DFT results

compound	symmetry	case	theory	result	experiment
CoGaGe2	Cmcm	-	PBEsol	magnetic moment 0.0 μB/atom	-
intermetallic MgNi₁₂Al₃	P4/mmm	-	r2SCAN	largest atomic moment 0.48 μB; magnetisation 0.26 T; size of the spin polarisation at Fermi level 60 %; lead of parallel spins over the best other order 18 meV per magnetic atom	-
CrB-type HfAl	Cmcm	-	r2SCAN+rVV10	volume 19 Å³/atom	-
Ba2Y2O5	C2/m	-	r2SCANh	volume 17 Å³/atom	-
CoCrTeO₆	P2₁2₁2	-	r2SCAN+U+rVV10	bulk modulus 69 GPa	-
Pd₄SiSb	Pnma	-	r2SCAN	formation energy -0.5 eV/atom	-
(001)-oriented intermetallic ScZr₂Sn surface	Cmcm	-	r2SCAN	work function 3.9 eV	-
Ag₂GeTe₂S	Cmc2₁	-	the study of doping limits (r2SCAN, against HSE06's band edges)	p-type doping limit above the valence-band top -0.05 eV	-
calcium nickel germanide Ca₂NiGe₂	C2/m	-	PBEsol	magnetic moment 0.0 μB/atom	-
intermetallic Ba₂Ag₄Cd₅	Fmmm	-	r2SCAN	shear modulus 16 GPa; Young's modulus 43 GPa	-
Co2CrIn	Fm-3m	-	r2SCAN	volume 14 Å³/atom	-
thallium bismuth sulfide TlBiS₂	R3̄m	-	HSEsol	calculated least direct gap 0.69 eV; density 7.56 g/cm³; energy above competing phases -16 meV/atom	band gap 0.4 eV
yttrium silicide Y₅Si₄	Pnma	(100) slab	r2SCAN	work function 3.2 eV	-
(112̄6)-oriented LiNbO3-type ZnTiO₃ surface	R3c	-	r2SCAN	surface energy 1.3 J/m2	-
MgGeAs2	I-42d	Fe on Ge's site	r2SCAN, against HSE06's band edges	defect's acceptor level, above the valence-band top 0.39 eV; defect's deepest level, from the nearer band edge 0.39 eV	-
Ba3Zr2O7	I4/mmm	(001) surface	band alignment in G0W0 (on r2SCAN's bands)	ionisation energy by G0W0 5.20 eV; electron affinity by G0W0 -0.02 eV	-
yttrium scandium oxide YSc₃O₆	Ia3̄	manganese atom occupying an yttrium lattice site	r2SCAN, against HSE06's band edges	defect's donor level, below the conduction-band bottom 2.82 eV; defect's acceptor level, above the valence-band top 3.15 eV; defect's deepest level, from the nearer band edge 2.59 eV	-
silver gallium selenide Ag₉GaSe₆	P2₁3	-	HSE06	calculated least direct gap 0.66 eV; calculated band gap with spin-orbit coupling 0.60 eV	-
Ti3B3N	Cmcm	-	r2SCAN	density 4.79 g/cm³; energy above competing phases 20 meV/atom; cohesive energy 6.64 eV/atom; states at Fermi level 0.28 per eV per atom	-
cubic perovskite EuTiO₃	-	-	r2SCAN	volume 12 Å³/atom	volume 11.91 Å³/atom (diffraction)
(101̄4)-oriented ScGa(BO₃)₂ surface	R3̄	-	r2SCAN+rVV10	semilocal electron affinity 2.84 eV; semilocal ionisation energy 7.92 eV	-
yttrium scandium oxide YScO₂	R3̄m	temperature: 1800	PET-MAD corrected by r2SCAN, by classical dynamics at 300 K	linear thermal expansion at 300 K in dynamics under a potential corrected by DFT 8.8 10⁻⁶/K	-
MnIr2	Cm	(20-1) surface	BEEF-vdW, on RPBE's structures	adsorption energy of O by BEEF-vdW -1.08 eV	-
Mg4Te3Se	P-4m2	(114) surface	r2SCAN+rVV10	ionization potential 6.1 eV	-